First-principles data

Calculations on mercuric fluoride (HgF₂) (No. 62) (+3% strain along [100], no Poisson relaxation) with DFT-r2SCAN yield a lowest optical phonon at the zone centre (negative if imaginary) of 35.16 cm⁻¹.
With PET-OMAD-S (machine-learned potential), we obtain for Al₂Ga₃In₃Sb₈ (No. 160) (remark: without LO-TO splitting) a highest zone-center phonon of 314 cm⁻¹.
Calculations on ScGa2AlN4 (Cmmm) (+3% biaxial strain in the (010) plane, other dimensions held) with DFT-r2SCAN yield a calculated smallest direct gap of 0.635 eV.
With DFT-PBEsol, we obtain for Mo₅Sc (No. 12) (ε_biax = +1.5% in the (001) plane) a volume of 16.1 Å³ per atom.
With r2SCAN+rVV10, we obtain for Zn₂NiRu (No. 123) (fixed FeNiZn₂ cell) a density of states within about 0.2 eV of the Fermi level of 0.805 states/eV per atom and a mean Fermi velocity of 3.869 10⁵ m/s.
Calculations on zinc sulfide (ZnS) (No. 156) (shear strain of +3.6% between the [0001] and [11̄00] directions) with GW (G0W0 from r2SCAN) yield a calculated band gap of 3.59 eV. When unstrained ZnS (phase not stated) is measured, the band gap is 3.68 eV (300 K, direct).
With mBEEF, we obtain for Ba2ZnAl (P4/mmm) a density of states within about 0.2 eV of the Fermi level of 0.765 states/eV per atom and a mean Fermi velocity of 3.657 10⁵ m/s.
With DFT-HSE06, we obtain for ordered BaS₀.₂₅Se₀.₇₅ (No. 65) a calculated smallest direct gap of 2.914 eV.
Calculations on ZnVSc₂N (No. 123) with DFT-r2SCAN yield a volume of 15.4 Å³ per atom.
With SevenNet-0 (machine-learned potential), we obtain for MgBa₂O₂I₂ (No. 139) (remark: without LO-TO splitting) a highest zone-center phonon of 371 cm⁻¹.
Calculations on HfTiSi (P4/nmm) (+2.4% uniaxial strain along [110]) with TM yield a volume of 17.1 Å³ per atom.
Calculations on ordered Sn₀.₉Si₀.₁ (No. 160) (ε_biax = +1% in the (0001) plane) with PET-MAD-S 1.6 (machine-learned potential) yield a lowest optical phonon at the zone centre (negative if imaginary) of 27.56 cm⁻¹.
With DFT (LDA), we obtain for TiTaNbC3 (P-3m1) a formation energy of -0.79 eV per atom.
Calculations on RuZr₂Ge (No. 11) (fixed Zr₂CoGe cell) with HSEsol yield a density of states within about 0.2 eV of the Fermi level of 0.462 states/eV per atom.
With DFT-PBEsol, we obtain for MgSiPAs (No. 24) (remark: without LO-TO splitting) a highest zone-center phonon of 464 cm⁻¹.
With DFT-r2SCAN, we obtain for LiNbO3-type zinc metastannate (No. 161) (+1.5% strain applied along the [0001] axis) a lattice constant a of 5.249 Å, a lattice constant c of 14.23 Å, a density of 6.808 g/cm³, a mean distance to the nearest neighbour of 2.004 Å, a shortest distance from Sn to its first shell of neighbours of 2.047 Å and a longest distance from Sn to its first shell of neighbours of 2.104 Å. In experiments on unstrained ZnSnO3 (R3c), a = 5.262, c = 14.003 Å (powder).